## orthorhombic CuP3Si2 [Imm2]
GGA-PBEsol results
formation energy per atom: -0.23 eV per atom

## trigonal FNa2O2Rh [P-3m1]
GGA-PBEsol results
bulk modulus: 100 GPa

## Al4P3As [R3m], -0.5% biaxial strain in the (0001) plane
HSE results
computed minimum direct band gap: 3.018 eV

## tetragonal Hf3Sn2Zr [P-4m2]
HSE results
remark: doubtful: it includes the strain energy of another functional's geometry
formation energy per atom: -0.38 eV per atom

## Hg4SiGe3Te4 [P3m1]
r²SCAN results
lattice parameter a: 8.381 Å
unit-cell parameter c: 5.596 Å
mass density: 7.604 g/cm3
avg. NN distance r_NN: 2.820 Å
minimum distance from Te to its nearest neighbors: 2.725 Å
distance from Te to its farthest first-shell neighbor: 2.864 Å

## tetragonal Al2N4SnZn [I-4], on the lattice of ZnGa2SnN4
revPBE0 results
computed band gap: 3.46 eV

## MgPd5Te [P4/mmm]
optB86b-vdW results
volume per atom: 17.0 A^3/atom

## tetragonal GeSi3 [I-42d], +1.5% uniaxial strain along [100]
r²SCAN results
lowest ω_opt(Γ) (< 0 if imaginary): 123.7 cm⁻¹

## rhombohedral Ba2Rh2Zn [R-3m]
PBEsol+DMFT results
long-time d-shell moment in the paramagnet (maximum over sites): 0.067 Bohr magnetons
largest equal-time local magnetic moment of any d shell: 1.055 Bohr magnetons
ratio of the quasiparticle effective mass to the band mass: 1.092

## tetragonal Ge2Sn [P4/nmm], on the lattice of Ni2Sn
HSE results
computed band gap: 0.00 eV

## orthorhombic Al2BiLaO6 [Imm2], +3% uniaxial strain along [100]
HSE results
lattice parameter a: 5.526 Å
cell parameter along the b axis: 7.442 Å
unit-cell parameter c: 5.420 Å
mass density: 7.417 g/cm3
avg. NN distance r_NN: 1.975 Å
minimum distance from Bi to its nearest neighbors: 2.338 Å

## tetragonal AgCuGeS4Zn [I-4]
MS-B86bl results
excess enthalpy over a mechanical mixture of I-42m Cu2ZnGeS4 and I-42m Ag2ZnGeS4: 10.18 meV atom⁻¹

## rhombohedral CdMgTe5Zn3 [R3m]
GGA-PBEsol results
formation energy per atom: -0.46 eV per atom

## AlN [Fm-3m]
r²SCAN results
average lattice thermal conductivity at 300 K: 76.09 W/m·K
average lattice thermal conductivity of the isotopically pure crystal at 300 K: 76.15 W/m·K
lab value: AlN (P63mc): thermal conductivity 285 W/(m K) (295 K)

## orthorhombic Hf4PtZn [Cmmm]
r2SCAN+SOC results
formation energy per atom: -0.50 eV per atom

## monoclinic C3GeSi3Sn5 [Cm]
r²SCAN results
formation energy per atom: 0.61 eV per atom